DFT results

| Formula | Space group | Case | Functional | Remark | Result | measured |
|---|---|---|---|---|---|---|
| MoS4Se2W2 | #8 | - | HSE06@PBE | - | calculated E_g 1.3 eV | - |
| Hf2O8SiSn | #35 | - | HSEsol | - | calculated E_g^dir 4.612 eV | - |
| Mn2Al2PbSi | P4mm | spins ferromagnetic | DFT-PBEsol | - | DOS within ~0.4 eV of E_F 0.615 states/eV per atom; spin polarisation of the electronic states near the Fermi level -51.25 %; largest local spin magnetic moment μ_spin 1.546 Bohr magnetons | - |
| SrAl2HfO6 | R32 | - | DFT-r2SCAN | - | lowest optical phonon frequency at Γ (imaginary shown as negative) -229.8 cm⁻¹ | - |
| In2NSb | #156 | - | DFT-r2SCAN | doubtful | DOS within ~0.2 eV of E_F 0.232 states/eV per atom; mean Fermi speed 8.845 10⁵ m/s | - |
| rock salt CV | - | - | DFT-PBE | - | heat of formation -0.5 eV per atom | formation enthalpy = -105.1 kJ/mol (B1, 298 K) |
| GaTe | - | sheet, same cell size and shape as GaSe | DFT-PBEsol | - | VBM depth below vacuum 4.3 eV | - |
| Fe6PdPt | #123 | - | vdW-DF-cx | - | magnetic moment 2.1 μ_B/atom | - |
| CNNb2 | #44 | - | DFT (LDA) | - | calculated E_g 0.0 eV | - |
| zinc-blende InP | F-43m | - | DFT (LDA) | - | calculated E_g 0.6 eV | band gap = 1.35 eV (cubic (-43m)) |
| Cs2F6Si | #225 | +1% uniaxial deformation along [111] | DFT-HSE06 | - | calculated E_g 9.4 eV | - |
| Ga3O6Sc | #8 | ε_biax = -2.4% in the (001) plane | DFT-PBEsol | - | V/N 11 Å^3/atom | - |
| Al2GaSb5Sc2 | #9 | - | PET-OMat-S+D3(BJ) (machine-learned potential) | - | max. Γ phonon freq. (computed cell) 313.1 cm⁻¹; relative energy E_rel (reference: Imm2 ordering) 2.500 meV per atom | - |
| Gd2Ir3Zr3 | #193 | - | PBE+U | - | heat of formation -0.6 eV per atom | - |
| GeNa2S4Sr | #121 | - | DFT-r2SCAN | - | lattice parameter a 7.151 angstrom; lattice constant c 7.508 angstrom; ρ_calc 2.893 g cm⁻³; mean nearest-neighbour distance 2.448 angstrom; shortest bond length from Ge to its first coordination sphere 2.222 angstrom; longest Ge–neighbour distance in the first coordination sphere 2.222 angstrom | GeNa2S4Sr (trigonal, R3c): density = 2.998 g/cm³ (calculated from X-ray cell) |
| TaNbC2 | R-3m | -1.5% biaxial strain in the (0001) plane | r2SCAN+D3(BJ) | - | DOS within ~0.2 eV of E_F 0.318 states/eV per atom; mean Fermi speed 7.930 10⁵ m/s; strain energy 10.25 meV per atom; half-trace of the in-plane stress tensor (compression negative) -10.25 GPa | - |
| AgLiNi3O8Sb | #160 | - | DFT-PBE | - | DOS within ~0.4 eV of E_F 0.383 states/eV per atom; spin polarisation of the electronic states near the Fermi level 86.76 %; largest local spin magnetic moment μ_spin 0.808 Bohr magnetons | - |
| CaCdCl4 | - | sheet, uniaxial strain ε_yy = -1.5%, y in-plane and ⊥ shortest lattice vector | revPBE+D3 | - | electron affinity (EA) 4.0 eV | - |
| rock-salt PbTe | Fm-3m | - | DFT-PBE | - | V/N 35 Å^3/atom | volume = 33.61 Å³/atom (298 K, diffraction) |
| InN6Sc5 | #12 | - | MACE-MPA-0 (machine-learned potential) | without LO-TO splitting | top zone-centre optical mode 610 cm⁻¹ | - |
| Ba2O6SnTi | #225 | at 6 GPa | DFT-PBEsol | - | V/N 13 Å^3/atom | - |
| HfMgO6PbZr | #82 | - | DFT-r2SCAN | doubtful: it includes the strain energy of another functional's geometry | heat of formation -3.0 eV per atom | - |
| As2BaGa2 | #14 | - | PBE0@PBE | - | calculated E_g^dir 2.535 eV | - |
| ZrTiSe4 | - | sheet, +0.5% biaxial strain in its plane | DFT-PBE | doubtful | DOS within ~0.2 eV of E_F 0.154 states/eV per atom | - |